Relaxed structures from a DFT study of interstitial Co in GeSi (F-43m)

They can include metastable forms and reference structures, such as a clean host or a free molecule. Learned potentials proposed many of the starting structures, and made any amorphous part.

A periodic cell (CoGe27Si27, charge -2, atomic moments summing to 0.3 μB), relaxed in r2SCAN with forces of up to 0.23 eV/Å left:
55
Lattice="-8.3202 0 8.3202 0 8.3202 8.3202 -8.3202 8.3202 0" pbc="T T T"
Ge -5.529 5.507 0.047
Ge -5.541 8.321 2.779
Si -9.699 9.692 4.142
Si -4.159 4.154 4.157
Si -6.937 6.943 4.168
Ge -5.517 0.02 5.524
Ge -0.034 5.509 5.534
Ge -11.084 11.075 5.537
Ge -5.54 11.076 5.541
Ge -5.547 5.542 5.553
Ge -8.321 8.326 5.567
Si -6.94 4.158 6.941
Si -9.729 6.934 6.924
Si -4.163 6.945 6.942
Si -12.486 9.722 6.927
Si -6.935 9.739 6.937
Si -9.729 12.486 6.929
Ge -8.323 5.567 8.326
Ge -11.109 8.318 8.324
Ge -5.568 8.323 8.324
Ge -13.859 11.087 8.323
Ge -8.335 11.104 8.335
Ge -11.094 13.854 8.319
Si -9.691 4.142 9.695
Si -12.49 6.933 9.725
Si -6.922 6.93 9.735
Si -15.253 9.688 9.686
Si -9.712 9.706 9.72
Si -4.139 9.689 9.698
Si -12.474 12.482 9.693
Si -6.931 12.483 9.732
Si -9.684 15.26 9.683
Ge -11.081 5.532 11.082
Ge -8.318 8.315 11.118
Ge -16.607 11.081 11.097
Ge -11.1 11.093 11.106
Ge -5.534 11.068 11.084
Ge -13.843 13.83 11.068
Ge -8.317 13.859 11.095
Ge -11.08 16.592 11.083
Si -9.72 6.929 12.494
Si -12.492 9.705 12.497
Si -6.923 9.721 12.494
Si -15.262 12.51 12.492
Si -9.689 12.486 12.477
Si -12.497 15.266 12.497
Co -13.471 13.51 13.478
Ge -11.093 8.32 13.864
Ge -8.325 11.085 13.863
Ge -11.063 13.832 13.853
Si -15.141 15.153 15.15
Si -9.686 9.688 15.261
Si -12.496 12.509 15.264
Ge -11.097 11.088 16.607
Ge -16.581 16.567 16.584

A periodic cell (CoGe27Si27, atomic moments summing to 1.1 μB), relaxed in r2SCAN with forces of up to 0.25 eV/Å left:
55
Lattice="-8.3202 0 8.3202 0 8.3202 8.3202 -8.3202 8.3202 0" pbc="T T T"
Ge -5.546 5.516 0.033
Ge -2.73 0.015 2.733
Ge -2.765 5.529 2.77
Ge -5.539 8.297 2.767
Si -4.159 4.159 4.161
Si -6.933 6.935 4.163
Si -9.69 9.712 4.159
Ge -8.31 2.762 5.547
Ge -5.547 5.542 5.549
Ge -2.763 8.298 5.547
Ge -5.533 11.026 5.541
Ge -11.096 11.079 5.542
Ge -11.036 5.553 5.563
Ge -8.309 8.325 5.553
Ge -8.348 13.839 5.554
Si -6.934 4.162 6.936
Si -4.16 6.933 6.937
Si -9.697 6.962 6.948
Si -12.478 9.701 6.93
Si -6.945 9.729 6.946
Si -9.727 12.47 6.944
Ge -8.32 5.548 8.321
Ge -11.095 8.322 8.329
Ge -5.551 8.324 8.31
Ge -13.865 11.082 8.312
Ge -8.336 11.091 8.338
Ge -11.102 13.854 8.326
Si -9.695 4.155 9.698
Si -12.47 6.924 9.706
Si -6.946 6.96 9.699
Si -15.24 9.693 9.697
Si -9.726 9.72 9.728
Si -4.155 9.708 9.691
Si -12.489 12.475 9.703
Si -6.937 12.465 9.728
Si -9.686 15.239 9.692
Ge -5.562 5.555 11.043
Ge -8.328 8.321 11.096
Ge -16.632 11.073 11.075
Ge -11.114 11.095 11.114
Ge -5.536 11.074 11.098
Ge -8.317 13.851 11.104
Si -12.434 15.317 12.436
Si -9.702 6.925 12.476
Si -12.474 9.674 12.48
Si -6.929 9.699 12.481
Si -15.28 12.474 12.47
Si -9.699 12.473 12.488
Co -13.433 13.475 13.434
Ge -13.858 16.623 13.861
Si -9.692 9.693 15.246
Si -15.242 15.222 15.25
Si -12.466 12.475 15.277
Ge -11.073 11.074 16.632
Ge -16.623 16.619 16.627

A periodic cell (CoGe64Si64, atomic moments summing to 1.1 μB), relaxed in r2SCAN with forces of up to 0.13 eV/Å left:
129
Lattice="-11.0936 0 11.0936 0 11.0936 11.0936 -11.0936 11.0936 0" pbc="T T T"
Co -8.101 8.212 2.533
Ge -8.309 11.062 2.765
Ge -11.091 13.854 2.775
Si -4.158 4.161 4.151
Si -6.952 6.956 4.176
Si -9.696 9.663 4.157
Si -12.479 12.474 4.162
Ge -8.323 2.778 5.545
Ge -2.773 2.772 5.545
Ge -5.544 5.552 5.535
Ge -11.085 11.08 5.536
Ge -8.322 13.854 5.545
Ge -11.095 16.636 5.547
Ge -11.106 5.548 5.562
Ge -8.332 8.3 5.6
Ge -5.549 11.087 5.558
Si -6.935 4.168 6.925
Si -4.16 6.937 6.931
Si -12.477 9.703 6.929
Si -6.935 9.709 6.948
Si -15.255 12.483 6.93
Si -9.71 12.471 6.931
Si -12.482 15.252 6.933
Si -9.73 6.923 6.967
Ge -5.549 2.78 8.312
Ge -13.872 5.547 8.325
Ge -8.321 5.536 8.329
Ge -2.776 5.545 8.318
Ge -11.107 8.318 8.337
Ge -5.55 8.313 8.325
Ge -13.86 11.096 8.312
Ge -8.325 11.091 8.328
Ge -2.776 11.08 8.323
Ge -11.093 13.864 8.317
Ge -5.55 13.86 8.325
Si -9.707 4.148 9.713
Si -12.486 6.931 9.717
Si -6.937 6.929 9.713
Si -15.24 9.695 9.691
Si -9.713 9.707 9.715
Si -4.164 9.699 9.713
Si -18.032 12.487 9.694
Si -12.478 12.482 9.707
Si -6.936 12.476 9.713
Si -15.255 15.254 9.706
Si -9.699 15.251 9.701
Si -12.482 18.03 9.701
Ge -11.093 5.538 11.094
Ge -13.869 8.313 11.1
Ge -8.325 8.315 11.098
Ge -16.603 11.121 11.053
Ge -11.097 11.094 11.101
Ge -5.551 11.085 11.098
Ge -0.008 11.086 11.094
Ge -19.416 13.851 11.104
Ge -13.862 13.871 11.093
Ge -8.318 13.866 11.096
Ge -2.777 13.86 11.095
Ge -16.643 16.633 11.098
Ge -11.092 16.638 11.08
Ge -5.545 16.636 11.09
Ge -13.867 19.407 11.1
Si -17.971 9.736 12.418
Si -12.476 4.151 12.478
Si -15.255 6.927 12.476
Si -9.71 6.928 12.483
Si -12.483 9.703 12.484
Si -6.939 9.704 12.485
Si -20.804 12.456 12.482
Si -15.243 12.486 12.483
Si -9.708 12.486 12.483
Si -4.165 12.474 12.481
Si -18.031 15.246 12.485
Si -12.476 15.259 12.479
Si -6.929 15.255 12.475
Si -15.257 18.023 12.485
Si -9.728 18.033 12.478
Si -12.486 20.8 12.483
Ge -13.862 5.541 13.86
Ge -16.617 8.32 13.858
Ge -11.095 8.315 13.869
Ge -13.868 11.089 13.872
Ge -8.323 11.095 13.87
Ge -16.649 13.851 13.869
Ge -11.094 13.872 13.869
Ge -5.548 13.865 13.864
Ge -19.417 16.632 13.87
Ge -13.873 16.63 13.869
Ge -8.321 16.619 13.864
Ge -16.644 19.409 13.871
Ge -11.13 19.389 13.877
Ge -13.871 22.183 13.87
Si -12.483 6.931 15.253
Si -15.262 9.709 15.262
Si -9.708 9.706 15.254
Si -18.029 12.458 15.258
Si -12.481 12.482 15.255
Si -6.936 12.486 15.252
Si -20.802 15.246 15.255
Si -15.259 15.242 15.254
Si -9.721 15.267 15.267
Si -18.03 18.021 15.256
Si -12.506 18.017 15.275
Si -15.26 20.799 15.257
Ge -13.867 8.321 16.639
Ge -11.093 11.094 16.639
Ge -5.553 11.094 16.642
Ge -13.87 13.861 16.645
Ge -16.642 16.631 16.639
Ge -19.416 19.409 16.641
Ge -13.881 19.411 16.651
Si -12.478 9.706 18.023
Si -15.254 12.475 18.035
Si -9.709 12.482 18.026
Si -18.025 15.244 18.022
Si -12.489 15.251 18.036
Si -20.801 18.024 18.028
Si -15.263 18.024 18.03
Si -18.031 20.797 18.027
Ge -11.093 8.321 19.411
Ge -8.325 11.089 19.412
Ge -11.098 13.861 19.417
Ge -19.408 16.634 19.408
Ge -16.645 19.407 19.413
Si -12.487 12.474 20.8
Si -15.255 15.249 20.801
Si -18.023 18.02 20.798
Si -20.808 20.802 20.804
Ge -19.407 19.41 22.159

A periodic cell (CoGe27Si27, charge +1, net moment 2 μB), relaxed in HSE06:
55
Lattice="-8.3202 0 8.3202 0 8.3202 8.3202 -8.3202 8.3202 0" pbc="T T T"
Ge -0.025 0.023 0.025
Ge -2.745 2.741 0.032
Ge -5.548 5.545 0.029
Ge -0.029 2.743 2.747
Ge -2.752 0.023 2.751
Ge -5.551 2.776 2.78
Ge -8.32 5.543 2.781
Ge -2.777 5.543 2.781
Ge -5.548 8.312 2.78
Si -4.163 4.164 4.165
Si -6.933 6.932 4.164
Si -9.709 9.709 4.178
Ge -5.546 0.026 5.549
Ge -8.319 2.778 5.548
Ge -11.073 5.546 5.55
Ge -5.548 5.542 5.548
Ge -0.023 5.544 5.549
Ge -8.319 8.311 5.549
Ge -2.778 8.311 5.55
Ge -5.549 11.06 5.55
Ge -2.776 2.775 5.551
Si -6.933 4.165 6.934
Si -9.707 6.946 6.948
Si -4.164 6.931 6.933
Si -12.469 9.715 6.949
Si -6.944 9.704 6.945
Si -9.707 12.475 6.947
Ge -5.547 2.776 8.321
Ge -8.318 5.543 8.319
Ge -2.777 5.544 8.32
Ge -11.091 8.322 8.328
Ge -5.547 8.311 8.319
Ge -8.322 11.086 8.324
Si -9.708 4.18 9.71
Si -12.469 6.947 9.713
Si -6.947 6.947 9.706
Si -15.238 9.709 9.709
Si -9.709 9.716 9.708
Si -4.18 9.71 9.711
Si -12.471 12.475 9.709
Si -6.946 12.475 9.71
Si -9.708 15.244 9.71
Ge -5.548 5.545 11.072
Ge -8.327 8.322 11.089
Ge -11.095 11.086 11.094
Si -9.709 6.947 12.471
Si -12.472 9.705 12.475
Si -6.949 9.713 12.471
Si -15.284 12.451 12.452
Si -9.712 12.474 12.473
Si -12.455 15.29 12.454
Co -13.865 13.824 13.895
Si -9.706 9.709 15.238
Si -12.451 12.449 15.289
Si -15.282 15.29 15.285

A periodic cell (CoGe27Si27, net moment 1 μB), relaxed in HSE06:
55
Lattice="-8.3202 0 8.3202 0 8.3202 8.3202 -8.3202 8.3202 0" pbc="T T T"
Ge -0.005 0.006 0.008
Ge -2.77 2.763 0.009
Ge -5.547 5.541 0.007
Ge -2.775 0.005 2.773
Ge -5.549 2.782 2.77
Ge -0.005 2.766 2.772
Ge -5.55 8.308 2.774
Si -4.159 4.169 4.161
Si -6.939 6.929 4.16
Si -9.707 9.71 4.168
Ge -5.549 0.042 5.549
Ge -5.549 5.544 5.549
Ge -8.326 8.309 5.549
Ge -2.77 8.308 5.549
Ge -11.088 11.1 5.55
Ge -5.545 11.047 5.55
Ge -8.32 13.862 5.554
Si -6.938 4.167 6.937
Si -9.719 6.939 6.939
Si -4.158 6.929 6.937
Si -12.474 9.729 6.945
Si -6.941 9.694 6.944
Si -9.697 12.481 6.943
Ge -5.549 2.78 8.328
Ge -8.325 5.547 8.323
Ge -11.099 8.322 8.322
Ge -5.546 8.309 8.323
Ge -8.319 11.082 8.324
Ge -11.091 13.858 8.326
Si -9.708 4.165 9.71
Si -12.479 6.939 9.706
Si -6.937 6.939 9.711
Si -15.247 9.712 9.711
Si -9.708 9.707 9.709
Si -4.17 9.712 9.709
Si -12.479 12.482 9.717
Si -6.939 12.483 9.7
Si -9.71 15.255 9.71
Ge -11.091 5.548 11.095
Ge -5.548 5.543 11.092
Ge -8.317 8.321 11.096
Ge -11.097 11.082 11.093
Ge -8.327 13.858 11.092
Si -9.697 6.939 12.479
Si -12.475 9.693 12.473
Si -6.944 9.731 12.472
Si -15.241 12.463 12.485
Si -9.721 12.481 12.475
Si -12.492 15.285 12.487
Ge -8.33 11.1 13.868
Co -13.866 13.807 13.9
Ge -11.095 13.861 13.868
Si -9.71 9.71 15.251
Si -12.492 12.459 15.257
Si -15.247 15.29 15.255

A periodic cell (CoGe27Si27, charge -1), relaxed in HSE06 with forces of up to 0.15 eV/Å left:
55
Lattice="-8.3202 0 8.3202 0 8.3202 8.3202 -8.3202 8.3202 0" pbc="T T T"
Ge -5.533 5.528 0.014
Ge -5.536 8.312 2.776
Si -4.154 4.159 4.156
Si -6.934 6.939 4.162
Si -9.702 9.696 4.154
Ge -5.536 0.019 5.539
Ge -5.543 5.542 5.546
Ge -0.011 5.529 5.538
Ge -2.772 8.313 5.54
Ge -11.087 11.081 5.543
Ge -5.527 11.055 5.537
Ge -8.32 8.317 5.56
Si -6.937 4.167 6.939
Si -9.724 6.927 6.923
Si -4.161 6.94 6.937
Si -12.482 9.716 6.936
Si -6.928 9.724 6.929
Si -9.709 12.484 6.929
Ge -8.323 5.557 8.326
Ge -11.097 8.313 8.318
Ge -5.559 8.318 8.323
Ge -13.86 11.092 8.322
Ge -8.319 11.094 8.32
Ge -11.09 13.856 8.314
Si -9.695 4.143 9.7
Si -12.479 6.932 9.71
Si -6.92 6.925 9.726
Si -15.247 9.704 9.706
Si -9.704 9.707 9.707
Si -4.149 9.695 9.705
Si -12.469 12.479 9.695
Si -6.927 12.483 9.709
Si -9.698 15.246 9.701
Ge -11.081 5.535 11.085
Ge -8.315 8.312 11.099
Ge -16.62 11.089 11.106
Ge -11.092 11.088 11.095
Ge -5.54 11.08 11.089
Ge -13.847 13.83 11.067
Ge -8.31 13.855 11.092
Ge -11.099 16.607 11.103
Si -9.707 6.933 12.483
Si -12.478 9.699 12.481
Si -6.934 9.715 12.484
Si -15.256 12.491 12.488
Si -9.692 12.48 12.472
Si -12.498 15.262 12.498
Co -13.458 13.43 13.47
Ge -8.319 11.092 13.863
Ge -11.062 13.831 13.852
Si -15.223 15.23 15.227
Si -9.702 9.704 15.251
Si -12.482 12.49 15.26
Ge -11.1 11.09 16.625
Ge -16.62 16.622 16.624

A periodic cell (CoGe27Si27, charge -3), relaxed in HSE06:
55
Lattice="-8.3202 0 8.3202 0 8.3202 8.3202 -8.3202 8.3202 0" pbc="T T T"
Ge -5.558 5.524 0.115
Si -9.719 9.722 4.145
Si -4.171 4.176 4.17
Si -6.951 6.964 4.168
Ge -5.506 0.084 5.516
Ge -5.533 11.05 5.543
Ge -0.102 5.515 5.56
Ge -5.561 5.564 5.562
Ge -8.341 8.344 5.569
Ge -11.098 11.101 5.564
Si -9.741 6.933 6.925
Si -6.943 9.754 6.942
Si -6.951 4.173 6.952
Si -4.168 6.963 6.952
Si -12.503 9.752 6.953
Si -9.766 12.513 6.973
Ge -8.345 5.565 8.344
Ge -11.119 8.326 8.326
Ge -5.57 8.344 8.34
Ge -8.345 11.12 8.345
Ge -13.9 11.081 8.355
Ge -11.101 13.895 8.362
Si -15.35 9.651 9.645
Si -9.714 4.134 9.716
Si -6.924 6.932 9.74
Si -12.508 6.96 9.739
Si -9.727 9.725 9.732
Si -4.141 9.72 9.715
Si -12.492 12.494 9.685
Si -9.655 15.347 9.655
Si -6.97 12.513 9.764
Ge -11.092 5.555 11.096
Ge -8.322 8.323 11.122
Ge -13.892 8.358 11.088
Ge -16.586 11.091 11.113
Ge -11.12 11.115 11.126
Ge -5.559 11.096 11.095
Ge -13.856 13.828 11.059
Ge -8.36 13.894 11.102
Ge -11.088 16.591 11.091
Si -9.73 6.954 12.511
Si -12.497 9.689 12.507
Si -6.945 9.743 12.504
Si -15.284 12.528 12.532
Si -9.677 12.49 12.496
Si -12.508 15.278 12.509
Co -13.364 13.385 13.368
Ge -11.077 8.353 13.898
Ge -8.347 11.073 13.902
Ge -11.055 13.825 13.857
Si -14.659 14.669 14.664
Si -12.533 12.532 15.289
Si -9.636 9.646 15.358
Ge -16.438 16.403 16.453
Ge -11.11 11.096 16.583

A periodic cell (CoGe27Si27, charge -2, net moment 1 μB), relaxed in HSE06 with forces of up to 0.19 eV/Å left:
55
Lattice="-8.3202 0 8.3202 0 8.3202 8.3202 -8.3202 8.3202 0" pbc="T T T"
Ge -5.539 5.516 0.032
Si -9.698 9.702 4.146
Si -4.157 4.156 4.157
Si -6.934 6.941 4.161
Ge -5.545 5.537 5.548
Ge -0.028 5.518 5.544
Ge -11.086 11.072 5.541
Ge -8.319 8.32 5.558
Si -6.936 4.162 6.938
Si -9.724 6.933 6.919
Si -4.161 6.942 6.937
Si -12.493 9.713 6.926
Si -6.925 9.734 6.926
Si -9.726 12.487 6.935
Ge -8.324 5.56 8.326
Ge -11.103 8.314 8.318
Ge -5.558 8.321 8.323
Ge -13.863 11.081 8.325
Ge -8.323 11.1 8.324
Ge -11.094 13.857 8.324
Si -9.694 4.149 9.7
Si -12.487 6.933 9.714
Si -6.916 6.93 9.727
Si -15.255 9.698 9.7
Si -9.706 9.711 9.709
Si -4.142 9.701 9.7
Si -12.477 12.481 9.695
Si -6.933 12.486 9.727
Si -9.694 15.262 9.697
Ge -11.082 5.536 11.086
Ge -13.857 8.315 11.095
Ge -8.314 8.312 11.105
Ge -16.61 11.094 11.105
Ge -11.095 11.09 11.099
Ge -5.538 11.069 11.088
Ge -13.846 13.831 11.067
Ge -8.321 13.856 11.096
Ge -11.087 16.606 11.091
Si -9.71 6.935 12.49
Si -12.484 9.701 12.487
Si -6.923 9.712 12.493
Si -15.257 12.508 12.501
Si -9.693 12.482 12.479
Si -12.492 15.27 12.491
Co -13.441 13.444 13.452
Ge -11.091 8.315 13.861
Ge -13.845 11.062 13.855
Ge -8.322 11.081 13.864
Ge -11.061 13.833 13.851
Ge -13.852 16.635 13.854
Si -15.195 15.195 15.199
Si -9.696 9.699 15.258
Si -12.494 12.506 15.262
Ge -11.1 11.096 16.614
Ge -16.608 16.593 16.611

A periodic cell (CoGe27Si27, net moment 3 μB), relaxed in HSE06:
55
Lattice="-8.3202 0 8.3202 0 8.3202 8.3202 -8.3202 8.3202 0" pbc="T T T"
Ge -0.03 0.013 0.032
Ge -2.754 2.747 0.022
Ge -5.555 5.543 0.027
Ge -2.743 0.012 2.75
Ge -0.022 2.746 2.757
Ge -2.776 5.545 2.779
Ge -5.548 8.315 2.776
Si -4.162 4.159 4.163
Si -6.934 6.935 4.163
Si -9.708 9.709 4.169
Ge -5.549 0.007 5.548
Ge -11.073 5.545 5.542
Ge -5.547 5.541 5.549
Ge -8.321 8.315 5.549
Ge -2.775 8.315 5.55
Ge -5.55 11.058 5.55
Ge -0.022 5.544 5.555
Ge -11.092 11.09 5.55
Si -6.934 4.16 6.934
Si -9.707 6.944 6.939
Si -4.162 6.935 6.937
Si -12.48 9.714 6.938
Si -6.941 9.706 6.944
Si -9.712 12.482 6.944
Ge -8.32 5.545 8.32
Ge -11.096 8.321 8.322
Ge -5.548 8.315 8.325
Ge -13.869 11.09 8.324
Ge -8.324 11.091 8.325
Ge -11.092 13.865 8.326
Si -9.707 4.179 9.71
Si -12.477 6.943 9.711
Si -6.94 6.943 9.708
Si -15.248 9.708 9.709
Si -9.708 9.712 9.709
Si -4.168 9.707 9.713
Si -12.475 12.48 9.706
Si -6.943 12.48 9.715
Si -9.707 15.264 9.71
Ge -5.545 5.543 11.075
Ge -8.321 8.321 11.096
Ge -11.092 11.091 11.093
Ge -5.549 11.087 11.096
Ge -8.324 13.865 11.095
Si -9.709 6.945 12.479
Si -12.476 9.707 12.476
Si -6.939 9.715 12.48
Si -15.279 12.464 12.457
Si -9.706 12.482 12.474
Si -12.47 15.286 12.464
Ge -8.324 11.091 13.869
Co -13.865 13.818 13.885
Si -9.706 9.709 15.248
Si -12.456 12.461 15.284
Si -15.271 15.287 15.273

A periodic cell (CoGe27Si27, charge +1, net moment 2 μB), relaxed in DD-RSH-CAM with forces of up to 0.11 eV/Å left:
55
Lattice="-8.3202 0 8.3202 0 8.3202 8.3202 -8.3202 8.3202 0" pbc="T T T"
Ge -0.03 0.028 0.031
Ge -2.74 2.735 0.037
Ge -5.547 5.545 0.035
Ge -2.747 0.028 2.746
Ge -0.035 2.737 2.741
Ge -5.551 2.776 2.781
Ge -8.32 5.542 2.781
Ge -2.779 5.542 2.782
Ge -5.548 8.311 2.781
Si -4.163 4.164 4.166
Si -6.933 6.932 4.164
Si -9.709 9.709 4.181
Ge -5.547 0.03 5.549
Ge -8.318 2.778 5.547
Ge -5.548 5.542 5.548
Ge -0.029 5.544 5.548
Ge -8.318 8.309 5.549
Ge -5.549 11.055 5.549
Ge -2.777 2.776 5.551
Ge -11.068 5.546 5.551
Ge -2.779 8.31 5.55
Si -6.932 4.165 6.933
Si -9.705 6.947 6.949
Si -4.164 6.931 6.933
Si -12.469 9.717 6.949
Si -6.945 9.703 6.945
Si -9.709 12.475 6.947
Ge -5.547 2.777 8.32
Ge -8.317 5.542 8.317
Ge -2.777 5.543 8.319
Ge -11.091 8.322 8.328
Ge -5.547 8.31 8.318
Ge -8.322 11.087 8.323
Si -9.708 4.183 9.71
Si -12.468 6.948 9.715
Si -6.948 6.948 9.704
Si -15.235 9.709 9.709
Si -9.709 9.717 9.708
Si -4.182 9.71 9.711
Si -12.471 12.476 9.708
Si -6.947 12.475 9.712
Si -9.708 15.241 9.71
Ge -5.55 5.545 11.067
Ge -8.327 8.322 11.089
Ge -11.095 11.087 11.095
Si -15.291 12.445 12.445
Si -12.449 15.296 12.448
Si -9.712 6.949 12.47
Si -12.472 9.704 12.474
Si -6.949 9.715 12.47
Si -9.71 12.475 12.473
Co -13.865 13.826 13.894
Si -9.707 9.71 15.235
Si -12.444 12.443 15.295
Si -15.289 15.296 15.291

A periodic cell (CoGe27Si27, charge -1), relaxed in DD-RSH-CAM with forces of up to 0.17 eV/Å left:
55
Lattice="-8.3202 0 8.3202 0 8.3202 8.3202 -8.3202 8.3202 0" pbc="T T T"
Ge -5.546 5.529 0.032
Ge -8.313 5.54 2.776
Ge -2.764 5.529 2.769
Ge -5.54 8.309 2.776
Si -4.158 4.158 4.161
Si -6.936 6.941 4.168
Si -9.697 9.706 4.153
Ge -5.545 5.541 5.549
Ge -2.771 8.309 5.544
Ge -11.09 11.078 5.545
Ge -0.024 5.53 5.551
Ge -8.322 8.321 5.564
Si -6.937 4.166 6.939
Si -9.726 6.928 6.924
Si -4.164 6.941 6.939
Si -12.486 9.704 6.93
Si -6.928 9.733 6.929
Si -9.717 12.483 6.934
Ge -8.324 5.555 8.326
Ge -11.1 8.31 8.32
Ge -5.561 8.321 8.324
Ge -13.861 11.086 8.316
Ge -8.322 11.096 8.325
Ge -11.092 13.861 8.318
Si -9.697 4.142 9.697
Si -12.481 6.929 9.716
Si -6.919 6.924 9.727
Si -15.248 9.712 9.712
Si -9.705 9.702 9.709
Si -4.148 9.705 9.697
Si -12.468 12.474 9.689
Si -6.931 12.481 9.721
Si -9.698 15.251 9.703
Ge -8.315 8.307 11.102
Ge -16.61 11.105 11.116
Ge -11.092 11.087 11.097
Ge -5.54 11.076 11.093
Ge -13.838 13.83 11.059
Ge -11.091 16.621 11.095
Si -9.71 6.929 12.484
Si -12.473 9.69 12.476
Si -6.926 9.702 12.486
Si -15.245 12.502 12.51
Si -9.685 12.475 12.472
Si -12.475 15.252 12.479
Co -13.403 13.406 13.409
Ge -13.84 11.049 13.846
Ge -11.05 13.831 13.845
Ge -8.312 11.084 13.863
Ge -13.856 16.632 13.86
Si -12.511 12.509 15.241
Si -15.24 15.231 15.246
Si -9.71 9.714 15.251
Ge -11.117 11.11 16.609
Ge -16.63 16.636 16.632

A periodic cell (CoGe27Si27, charge -1, net moment 2 μB), relaxed in DD-RSH-CAM with forces of up to 0.19 eV/Å left:
55
Lattice="-8.3202 0 8.3202 0 8.3202 8.3202 -8.3202 8.3202 0" pbc="T T T"
Ge -0.025 0.001 0.025
Ge -2.742 2.731 0.017
Ge -5.547 5.531 0.023
Ge -0.016 2.729 2.746
Ge -11.041 8.312 2.734
Si -4.149 4.143 4.151
Si -6.918 6.922 4.151
Si -9.694 9.692 4.16
Ge -11.05 5.519 5.532
Ge -5.534 5.519 5.538
Ge -0.015 5.531 5.548
Ge -8.307 8.297 5.539
Ge -5.54 11.026 5.543
Ge -11.072 11.072 5.536
Si -6.921 4.143 6.923
Si -9.69 6.931 6.923
Si -4.148 6.92 6.925
Si -12.472 9.706 6.918
Si -6.927 9.687 6.935
Si -9.702 12.475 6.93
Ge -8.31 5.528 8.312
Ge -11.083 8.309 8.304
Ge -5.534 8.295 8.316
Ge -13.858 11.067 8.313
Ge -8.312 11.081 8.317
Ge -11.072 13.851 8.316
Si -9.698 4.172 9.701
Si -12.469 6.937 9.701
Si -6.921 6.93 9.694
Si -15.238 9.699 9.699
Si -9.697 9.706 9.7
Si -4.159 9.69 9.703
Si -12.462 12.47 9.686
Si -6.925 12.475 9.707
Si -9.691 15.263 9.698
Ge -11.082 5.538 11.087
Ge -13.857 8.303 11.083
Ge -8.302 8.308 11.086
Ge -11.08 11.08 11.084
Ge -5.533 11.068 11.078
Ge -13.855 13.833 11.055
Ge -8.312 13.853 11.079
Si -12.452 15.27 12.446
Si -9.697 6.939 12.472
Si -12.469 9.692 12.471
Si -6.916 9.707 12.471
Si -15.273 12.447 12.451
Si -9.683 12.474 12.462
Co -13.836 13.851 13.836
Ge -13.85 16.631 13.848
Ge -11.079 8.303 13.86
Ge -8.312 11.069 13.857
Si -9.696 9.704 15.238
Si -12.452 12.447 15.279
Si -15.258 15.295 15.262

A periodic cell (CoGe27Si27, charge -3), relaxed in DD-RSH-CAM with forces of up to 0.10 eV/Å left:
55
Lattice="-8.3202 0 8.3202 0 8.3202 8.3202 -8.3202 8.3202 0" pbc="T T T"
Ge -5.564 5.525 0.118
Si -9.72 9.723 4.144
Si -4.172 4.177 4.17
Si -6.951 6.965 4.167
Ge -5.505 0.088 5.514
Ge -5.536 11.05 5.545
Ge -0.105 5.514 5.565
Ge -5.562 5.565 5.562
Ge -8.342 8.343 5.567
Ge -11.097 11.101 5.564
Si -9.739 6.932 6.924
Si -6.945 9.751 6.944
Si -6.952 4.174 6.953
Si -4.168 6.965 6.952
Si -12.503 9.755 6.959
Si -9.77 12.514 6.979
Ge -8.347 5.562 8.347
Ge -11.116 8.326 8.326
Ge -5.568 8.344 8.341
Ge -8.346 11.118 8.345
Ge -13.904 11.081 8.359
Ge -11.102 13.9 8.367
Si -15.358 9.644 9.635
Si -9.646 15.356 9.646
Si -9.714 4.13 9.716
Si -6.923 6.931 9.739
Si -12.508 6.963 9.739
Si -9.728 9.729 9.733
Si -4.14 9.721 9.715
Si -12.491 12.495 9.686
Si -6.976 12.513 9.767
Ge -11.091 5.555 11.095
Ge -8.322 8.322 11.119
Ge -13.896 8.363 11.085
Ge -16.585 11.088 11.112
Ge -11.123 11.114 11.128
Ge -5.559 11.095 11.093
Ge -13.855 13.827 11.063
Ge -8.364 13.899 11.102
Ge -11.084 16.591 11.086
Si -9.729 6.958 12.511
Si -12.5 9.691 12.51
Si -6.95 9.746 12.503
Si -15.288 12.526 12.535
Si -9.678 12.492 12.495
Si -12.504 15.281 12.505
Co -13.359 13.381 13.363
Ge -11.075 8.357 13.902
Ge -8.351 11.072 13.906
Ge -11.058 13.825 13.856
Si -14.656 14.67 14.66
Si -12.537 12.531 15.293
Si -9.626 9.638 15.367
Ge -16.417 16.382 16.432
Ge -11.108 11.093 16.581

A periodic cell (CoGe27Si27, charge -3), relaxed in DD-RSH-CAM with forces of up to 0.14 eV/Å left:
55
Lattice="-8.3202 0 8.3202 0 8.3202 8.3202 -8.3202 8.3202 0" pbc="T T T"
Ge -5.529 5.504 0.033
Ge -2.69 2.694 0.054
Ge -11.018 8.303 2.739
Ge -2.766 5.524 2.777
Ge -5.531 8.306 2.778
Ge -8.293 11.033 2.761
Si -4.157 4.153 4.153
Si -6.933 6.943 4.156
Si -9.693 9.707 4.16
Ge -5.545 5.539 5.546
Ge -0.039 5.519 5.531
Ge -2.775 8.317 5.542
Ge -11.091 11.072 5.546
Ge -11.021 5.522 5.595
Ge -8.319 8.307 5.556
Ge -5.544 11.004 5.599
Si -6.943 4.179 6.932
Si -4.165 6.948 6.936
Si -9.715 6.983 6.949
Si -12.496 9.72 6.921
Si -9.729 12.489 6.937
Si -6.977 9.711 6.962
Ge -5.552 2.765 8.309
Ge -8.337 5.545 8.31
Ge -11.115 8.33 8.329
Ge -5.548 8.323 8.315
Ge -8.346 11.097 8.34
Ge -11.092 13.861 8.316
Si -9.676 4.165 9.734
Si -12.477 6.935 9.72
Si -6.981 6.987 9.671
Si -15.24 9.68 9.686
Si -9.744 9.739 9.719
Si -4.152 9.687 9.723
Si -12.498 12.51 9.674
Si -6.933 12.481 9.725
Si -9.667 15.255 9.677
Ge -5.584 5.58 10.994
Ge -8.349 8.335 11.1
Ge -11.129 11.129 11.109
Ge -5.54 11.064 11.09
Ge -8.313 13.853 11.093
Si -15.309 12.505 12.442
Si -12.482 15.344 12.425
Si -9.721 6.949 12.481
Si -12.486 9.716 12.487
Si -6.941 9.718 12.481
Si -9.696 12.501 12.483
Co -13.37 13.392 13.428
Ge -5.541 8.322 13.843
Ge -8.321 11.086 13.865
Si -9.663 9.674 15.244
Si -15.191 15.185 15.185
Si -12.424 12.405 15.381
Ge -16.586 16.575 16.606
